GdVO4 (I41/amd): theory against experiment

### Lattice thermal conductivity at 300 K
| source | value | notes |
|---|---|---|
| Slack's formula on r²SCAN's elastic constants | 3.26 W/(m K) | calculated |
| DFT-r2SCAN | 8.1 W/(m K) | calculated |
| experiment | 12.3 W/(m K) | thermal conductivity, along c, 300 K, steady-state longitudinal heat flow |
| experiment | 9.5 W/(m K) | thermal conductivity, single crystal, along c, undoped, approximate literature average |
| experiment | 10.5 W/(m K) | thermal conductivity, along c, 295 K, quasi-one-dimensional flash method |
| experiment | 8.5 W/(m K) | thermal conductivity, in the basal plane, 295 K, quasi-one-dimensional flash method |

### Néel temperature
| source | value | notes |
|---|---|---|
| DFT-r2SCAN | 3.4 K | calculated |
| experiment | 2.4 K | zircon type |
| experiment | 2.5 K | for Gd, roughly, of the Gd moments |

### Volume
| source | value | notes |
|---|---|---|
| PBE0 | 13.74 Å³/atom | calculated |
| DFT-PBE | 14.06 Å³/atom | calculated |
| revPBE+D3 | 13.81 Å³/atom | calculated |
| r²SCAN+rVV10 | 13.62 Å³/atom | calculated |
| AM05 | 13.63 Å³/atom | calculated |
| DFT (LDA) | 13.13 Å³/atom | calculated |
| SevenNet-0 (machine-learned potential) | 14.25 Å³/atom | calculated |
| DFT-r2SCAN | 13.75 Å³/atom | calculated |
| r²SCAN+U | 13.76 Å³/atom | calculated |
| r²SCAN+D3 | 13.63 Å³/atom | calculated |
| DFT-PBEsol | 13.54 Å³/atom | calculated |
| r²SCANh | 13.68 Å³/atom | calculated |
| DFT-HSE06 | 13.74 Å³/atom | calculated |
| vdW-DF2 | 14.67 Å³/atom | calculated |
| experiment | 13.63 Å³/atom | diffraction |
| experiment | 13.86 Å³/atom | 293 K, diffraction |

### Lattice constant a
| source | value | notes |
|---|---|---|
| HSE06+D3 | 7.156 Å | calculated |
| revPBE+D3 | 7.217 Å | calculated |
| PBE0 | 7.22 Å | calculated |
| DFT-PBE | 7.28 Å | calculated |
| optB86b-vdW | 7.219 Å | calculated |
| PBE+D3 | 7.217 Å | calculated |
| vdW-DF-cx | 7.202 Å | calculated |
| DFT-r2SCAN | 7.214 Å | calculated |
| rev-vdW-DF2 | 7.226 Å | calculated |
| HSEsol | 7.159 Å | calculated |
| DFT-PBEsol | 7.187 Å | calculated |
| DFT-HSE06 | 7.222 Å | calculated |
| DFT (LDA) | 7.11 Å | calculated |
| r²SCAN0 | 7.187 Å | calculated |
| experiment | 7.211 Å | zircon type, X-ray diffraction |
| experiment | 7.223 Å | 293 K, diffraction |

### Highest zone-center phonon (calculated without LO-TO splitting)
| source | value | notes |
|---|---|---|
| r²SCAN+U | 904 cm⁻¹ | calculated |
| DFT-PBEsol | 889.4 cm⁻¹ | calculated |
| PBE0 | 931.1 cm⁻¹ | calculated |
| DFT-HSE06 | 929.3 cm⁻¹ | calculated |
| PBEsol+U | 888 cm⁻¹ | calculated |
| SevenNet-l3i5 (machine-learned potential) | 849.4 cm⁻¹ | calculated |
| DFT-r2SCAN | 904.8 cm⁻¹ | calculated |
| experiment | 884 cm⁻¹ | Raman |